DFT results

compound, symmetry, method, volume [Å³/atom], experiment
K2Cd(N3)4, P-4, DFT (r2SCAN), 20.3, -
triiron tetrasulfide, I-42m, DFT (r2SCAN), 20.3, Fe3S4 (R-3m): volume = 17.13 Å³/atom (diffraction)
CrAs2O7, P1, DFT (r2SCAN), 11.9, -
KLaGeSe4, P21, r2SCAN+rVV10, 29.4, -
TiPdAs, Pnma, DFT (PBE), 15.8, -
Mg2Zr5O12, P1, DFT (r2SCAN), 11.6, -
MgScReO6, P-1, r2SCAN+rVV10, 12.6, -
Pd2S3Cl, C2/m, r2SCAN+rVV10, 19.8, -
CoHfCl6, P-31c, r2SCAN+U+rVV10, 24.4, -
Ti2Rh, I4/mmm, DFT (PBE), 15.4, -
Sr3BiMn3N3, Fmmm, DFT (r2SCAN), 19.2, -
Hf5Ir11Pd2Pt2, P4/mmm, DFT (r2SCAN), 15.5, -